DFT results

Task: estimate the DFT (LDA) result for Sc₂Ge₂Te₅ [P-3m1] (at 2 GPa) (remark: doubtful: the gap is so narrow that the bands may be inverted).
Answer: hole effective mass m_h* harmonically averaged over directions 0.278 m₀

Q: What does DFT (PBE) give for chalcopyrite CuGaSe₂ (at 4 GPa)?
A: The theoretical E_gap is 0.3 eV.
Measurements on CuGaSe2 (I-42d) at ambient pressure find a band gap of 1.68 eV (bulk).

Task: estimate the AM05 result for TiO₂(B).
Answer: electron band mass 1.98 m₀
In experiments on TiO2 (anatase, I41/amd), the electron mass is 1 m_e (approximate).

Q: What does MACE-MPA-0 (machine-learned potential) give for ordered NiGe₀.₅Si₀.₅ [Pmc2₁]?
A: The atomic volume is 13 A^3/atom.

Task: estimate the DFT (PBEsol) result for NbMo₂ [P-3m1] (+2.4% biaxial strain in the (0001) plane).
Answer: wavenumber of the lowest-lying optical phonon at the Brillouin zone centre (negative if imaginary) 186.2 cm-1

Q: What does DFT (r2SCAN) give for LiSrTiH6 [F-43m] (-3% uniaxial strain along [111])?
A: The magnetic moment per atom is 0.1 Bohr magnetons per atom.

Task: estimate the MACE-MPA-0 (machine-learned potential) result for AgCuIn [I4mm] (+1% uniaxial strain along [001]).
Answer: atomic volume 17 A^3/atom

Q: What does DFT (LDA) give for alpha-PbO₂ (+2% biaxial strain in the (100) plane, other dimensions held) (remark: doubtful: it relaxed to a cell whose proportions differ from the given one's by over 8%; without LO-TO splitting)?
A: The highest Γ-point phonon frequency is 575 cm-1.
Measurements on unstrained PbO2 (P42/mnm) find a highest zone-centre phonon of 653 cm⁻¹ (Raman).

Q: What does PET-OMAD-S (machine-learned potential) give for TiSi₃C₄ [P3m1]?
A: The C44 is 70.11 GPa, the VRH Poisson's ratio is 0.262, the polycrystalline longitudinal sound velocity is 10.02 km/s, the transverse acoustic velocity v_T in polycrystalline form is 5.689 km/s and the θ_D from elastic constants is 847.1 K.

Task: estimate the WC result for YTaO₄ [Cmmm].
Answer: E_form -3.4 eV/atom
As measured, YTaO4 (M' monoclinic, P2/c) has a formation enthalpy of -2067 kJ/mol (powder, 298 K, oxide melt solution calorimetry with literature oxide enthalpies).

Task: estimate the PET-OMat-S+D3(BJ) (machine-learned potential) result for ordered CdS₀.₅Te₀.₅ [P3m1].
Answer: C44 9.25 GPa, VRH Poisson's ratio 0.385, polycrystalline longitudinal sound velocity 3.422 km/s, transverse acoustic velocity v_T in polycrystalline form 1.481 km/s and θ_D from elastic constants 160.8 K

Q: What does optB88-vdW give for CdSiN₂ [P3m1] (on the lattice of ZnSiN2)?
A: The wavenumber of the lowest-lying optical phonon at the Brillouin zone centre (negative if imaginary) is 72.20 cm-1.

Task: estimate the PBE+U result for Gd₂FeIn₈ [P4/mmm].
Answer: maximum spin magnetic moment on a single atom 6.950 μ_B

Q: What does rev-vdW-DF2 give for Mo₃VSe₄Te₄ [Cm]?
A: The atomic volume is 23 A^3/atom.

Q: What does DFT (PBEsol) give for TeMoO₆ [P4/mmm] (remark: doubtful)?
A: The unit cell dimension c is 7.571 Å and the mean distance between the tellurium site and the 6 closest atoms is 1.897 Å.

Task: estimate the MACE-MPA-0 (machine-learned potential) result for BaSrTiSnO6 [P4/nmm] (remark: doubtful: the cells may differ in a second way, such as a distortion that only some of them made, so their differences needn't come from the stated change).
Answer: atomic volume 13 A^3/atom